At the PBEsol level, wurtzite boron monoarsenide (space group P63mc, hexagonal) (pressurized to 8 GPa) (remark: without LO-TO splitting) shows a highest zone-center phonon of 746 cm-1. As measured, BAs (zinc blende, F-43m) at ambient pressure has a highest zone-centre phonon of 698 cm⁻¹ (single crystal, 294 K, Raman spectroscopy).
According to LDA, Cu2SnCl6 (space group R-3, rhombohedral) (remark: without LO-TO splitting) has a highest zone-center phonon of 299 cm-1.
According to HSE06, Mg2VN3 (space group C2/c, monoclinic) (with the lattice vectors of Mg2TaN3) has a calculated band gap of 1.43 eV.
According to r²SCAN+SOC, TaNbAsN (space group Pc, monoclinic) has a formation energy of -0.68 eV/atom.
At the PET-OMat-S (machine-learned potential) level, Cu3Ti (space group Fm-3m, cubic) shows a volume of 13.0 Å³/atom.
At the PET-OMat-S (machine-learned potential) level, K2SnCd2Te4 (space group C2/m, monoclinic) shows a shear modulus (Hill average) of 8.93 GPa, a Young's modulus (Hill average) of 23.03 GPa, a Poisson's ratio (Hill average) of 0.289, a longitudinal speed of sound in a polycrystal of 2.522 km/s, a transverse speed of sound in a polycrystal of 1.373 km/s and an elastic Debye temperature of 137.7 K.
According to PBEsol, Ta4WCr (space group P4/mmm) has a volume of 16.2 Å³/atom.
At the HISS level, GeBi2SeTe3 (space group R3m, rhombohedral) (+3.6% (11-20) biaxial strain, out-of-plane dimension fixed) shows a calculated band gap of 0.27 eV.
According to HSE06, IrRh5Ni3 (space group P31m, trigonal) has a calculated band gap of 0.00 eV.
At the WC level, BeHg3S4 (space group I-42m, tetragonal) shows an electron effective mass of 0.06 m_e.
At the mBJ level, zinc-blende InP (space group F-43m) shows a calculated band gap of 1.54 eV. In experiments on InP (F-43m), the band gap is 1.34 eV (cubic, 293 K).
According to MACE-MPA-0 (machine-learned potential), Ba2InAlO5 (space group Imma, orthorhombic) has a volume of 15.9 Å³/atom. In experiments on Ba2InAlO5 (P63/mmc), the volume is 15.78 Å³/atom (diffraction).
According to OFR2, CuGaGe (space group F-43m, cubic) has a density of states within about 0.2 eV of the Fermi level of 0.317 states/eV per atom and a mean Fermi velocity of 10.90 10⁵ m/s.
According to HSE06, SrCaNi2C2 (space group Fmmm, orthorhombic) has a formation energy of 0.14 eV/atom.
At the PBEsol level, Au6Sn2BiSb3 (space group Amm2) shows a bulk modulus of 89 GPa.
At the PBEsol level, MoNi3 (space group Pmmm, orthorhombic) (with the lattice vectors of MoPt3) shows a density of states within about 0.2 eV of the Fermi level of 1.471 states/eV per atom, a mean Fermi velocity of 2.348 10⁵ m/s, a Drude plasma energy (mean over directions) of 4.420 eV and a resistivity times mean free path, ρλ (mean over directions) of 8.103 10⁻¹⁶ Ω m².
According to PBEsol, TaNbRu (space group Fmmm, orthorhombic) (remark: without LO-TO splitting) has a highest zone-center phonon of 281 cm-1.
At the optB86b-vdW level, lithium orthoarsenate (space group I-42m, tetragonal) shows a volume of 10.6 Å³/atom.
According to r²SCAN+SOC, TaPd6Sb (space group P4/mmm, tetragonal) has a density of states within about 0.2 eV of the Fermi level of 0.461 states/eV per atom.
According to PBEsol, Rh6SnSb (space group Fm-3m, cubic) has a bulk modulus of 234 GPa.
According to HSE03, In3Bi2 (space group P-3m1, trigonal) (with the lattice vectors of In3Sb2) has a lowest optical phonon at the zone centre (negative if imaginary) of 41.65 cm⁻¹.
At the HSEsol level, W2IrCo (space group P4/mmm, tetragonal) shows an elastic constant C13 of 224.4 GPa, an elastic constant C33 of 610.4 GPa, an elastic constant C44 of 225.1 GPa, a Poisson's ratio (Hill average) of 0.270, a longitudinal speed of sound in a polycrystal of 5.709 km/s and a transverse speed of sound in a polycrystal of 3.206 km/s.
According to PBEsol, Ca5Mg3Si4 (space group P-43m, cubic) has a bulk modulus of 43 GPa.
At the PBEsol level, In2SSe2 (space group Cc, monoclinic) shows a bulk modulus of 24 GPa.